Calculated properties

When In1 Mn2 Pd4 Sn1 [#166] is calculated with r2SCAN, the average volume per atom is 16.3 Å^3/atom. When NdMg2Ga4 [Immm] is calculated with r2SCAN, the average volume per atom is 21.2 Å^3/atom. Experiment gives RbYS2 (R-3m) a volume of 26.95 Å³/atom (302 K, diffraction). When RbYS2 [R-3m] is calculated with r2SCAN, the average volume per atom is 27.4 Å^3/atom. We ran r2SCAN on Pb3SnO8 [P3221] and found that its average volume per atom is 16.4 Å^3/atom.